Computed values

Formula, Space group, Case, Method, Result, experimental value
monoclinic RuCo6Ni, No. 6, -, PBE, magnetic moment 1.26 μB per atom, -
MgCd2HgTe4, Pm, +3.38% shear strain between [010] and [100], PET-OMat-S (machine-learned potential), energy relative to the unstrained cell 1.961 meV/atom; shear stress 0.515 GPa, -
3R-CuAlO2, -, +1.2% (0001) biaxial strain, LDA, calculated smallest direct gap 2.591 eV, -
tetragonal CdMgZn2Se4, No. 111, +0.8% (110) biaxial strain, PBE, volume 26.1 Å³ per atom, -
CuAu-I-type GaAs0.5Sb0.5, -, +3% (001) biaxial strain, r2SCAN, lowest optical phonon at the zone centre (negative if imaginary) 75.99 cm⁻¹, -
cubic PbNbO3, No. 221, -, PBEsol, volume 13.2 Å³ per atom, -
Ag6InPb, P4/mmm, -, PET-OMAD-S (machine-learned potential), shear modulus (Hill average) 18.40 GPa; Young's modulus (Hill average) 51.54 GPa; elastic constant C11 100.7 GPa; elastic constant C12 82.25 GPa; elastic constant C13 76.94 GPa; elastic constant C33 103.4 GPa, -
PdSi, P213, -, PET-OMAD-S (machine-learned potential), volume 13.9 Å³ per atom, PdSi (Pnma): volume = 14.51 Å³/atom (diffraction)
monoclinic CdMnSe2, No. 6, -, r2SCAN, density 5.000 g/cm³; mean distance to the nearest neighbour 2.566 Å; lattice constant a 7.324 Å; lattice constant b 4.259 Å; lattice constant c 7.344 Å; β of the conventional cell 109.4 °, -
zinc-blende AlP, F-43m, -, PBE, hole mass (harmonic mean over directions) 0.350 m_e, -
tetragonal BiI2, No. 139, -, PBE+D3(BJ), density 7.614 g/cm³; mean distance to the nearest neighbour 3.359 Å; lattice constant a 3.811 Å; lattice constant c 13.90 Å; mean distance from the Bi site to its 8 nearest neighbours 3.359 Å, -
rhombohedral MnFe2Al, No. 166, +1% (11-20) biaxial strain, SevenNet-l3i5+D3(BJ) (machine-learned potential), volume 11.3 Å³ per atom, -